Computed values

zinc blende ZnTe / PBEsol (remark: doubtful) / static k value: 11.5 [observed: static permittivity 10 (cubic, unclamped)]
In₂CaTe₄ (space group I4̄) / PBEsol / static k value: 15.7
CdMg4S3Se2 (space group R3m) / r²SCAN / static k value: 7.0
SnS₂ (space group Fd3̄m) / PBEsol (remark: doubtful) / static k value: 13.7 [observed: SnS2 (P-3m1): static permittivity 17.8 (in the basal plane)]
cubic perovskite AlLaO₃ / PBEsol / static k value: 34.7 [observed: AlLaO3 (R-3c): static permittivity 23.4 (single crystal, microwave)]
AlYO3 (space group P3m1), -1% biaxial strain in the (0001) plane / PBEsol / static k value: 12.6 [observed: unstrained AlYO3 (orthorhombic, Pnma): static permittivity 16 (at 1 MHz)]
tetragonal zircon VBiO₄ (space group I4₁/amd), uniaxial [110] strain of -2.4% / PBE / static k value: 46.7 [observed: unstrained VBiO4 (C2/c): static permittivity 68 (polycrystal, microwave measurement at 5 GHz)]
YGaAl2N4 (space group P3m1) / PBE / static k value: 11.5
ZnMgO₂ (space group R3m), biaxially strained by +1% in the (0001) plane / PBE / static k value: 8.0
ZnMg₂O₃ (space group P3̄m1), biaxially strained by -0.5% in the (112̄0) plane / PBEsol / static k value: 13.5
cubic Li₃Sb, +2.4% biaxial (111) strain at constant perpendicular cell length / PBE / static k value: 27.1
CdBe₃S₃Se (space group R3m) / PBEsol (remark: doubtful) / static k value: 9.2
In₂SeS (space group Pm), uniaxial [100] strain of -2% / PBE+D3(BJ) (remark: doubtful) / static k value: 10.4
low quartz (SiO₂) / PBE / static k value: 4.6 [observed: static permittivity 4.4 (quartz, 298 K, high frequency)]
AlScN₂ (space group P3m1) / PBE / static k value: 11.7
Cs₂SiF₆ (space group Fm3̄m) / r²SCAN / static k value: 4.9